| formula | symmetry | system | functional | remark | result | measured |
|---|---|---|---|---|---|---|
| BeHg3S4 | P-43m | -1.2% isotropic strain within the (001) plane | HSE | - | calculated minimum vertical band gap 1.533 eV; hole eff. mass (directional harmonic avg.) 0.827 mₑ; total energy per atom referenced to zero strain 1.510 meV/atom; average in-plane stress (tensile positive) -0.894 GPa | - |
| MgCdSn2O4 | Pmm2 | - | DFT-LDA | - | calculated minimum vertical band gap 0.420 eV | - |
| Ag2CdSiSe4 | I-42m | - | HSE | - | calculated minimum vertical band gap 1.469 eV; hole eff. mass (directional harmonic avg.) 0.739 mₑ | - |
| In2Al6AsPSb6 | Cm | -1.5% isotropic strain within the (001) plane | GGA-PBEsol | doubtful: the gap is so narrow that the bands may be crossed or inverted | calculated minimum vertical band gap 0.074 eV | - |
| tetragonal perovskite KNbO3 | - | - | DFT-LDA | - | calculated minimum vertical band gap 2.255 eV | - |
| C8H10ClN3O | P-1 | at p = 1 GPa | HSE06+D3(BJ) | - | calculated minimum vertical band gap 3.721 eV | - |
| MgGeZnSe3 | P3m1 | - | MS2 | - | calculated minimum vertical band gap 1.230 eV | - |
| ceria (CeO2) | - | - | HSE | - | calculated minimum vertical band gap 3.775 eV | smallest direct gap = 3.37 eV (fluorite, powder, diffuse reflectance) |
| SnV2O6 | C2/c | - | HSE | - | calculated minimum vertical band gap 0.873 eV; median photon energy of the optical transitions 3.200 eV | - |
| NaLiBeGeSe4 | I-4 | +1% strain applied along the [001] axis | r²SCAN | - | calculated minimum vertical band gap 2.744 eV | - |
| CuInSnTeSe3 | P1 | -1.2% strain applied along the [010] axis | HSE | - | calculated minimum vertical band gap 1.226 eV; total energy per atom referenced to zero strain 0.375 meV/atom; uniaxial normal stress (compression negative) -0.373 GPa | - |
| Ta2O5 | P-1 | - | M06 | - | calculated minimum vertical band gap 6.100 eV | Ta2O5 (Amm2): band gap = 4.0 eV (powder, diffuse reflectance) |
| Mg8Si3GeO16 | Pm | - | DD-r²SCANH | - | calculated minimum vertical band gap 8.298 eV; median photon energy of the optical transitions 16.47 eV | - |
| B7N3P3As | Imm2 | +1.6% strain applied along the [001] axis | DFT-LDA | - | calculated minimum vertical band gap 0.433 eV | - |
| SrCaSiO4 | Cmcm | - | DD-r²SCANH | - | calculated minimum vertical band gap 7.170 eV | - |
| Ca2TiSnPN3 | Pm | - | HSE | - | calculated minimum vertical band gap 0.928 eV | - |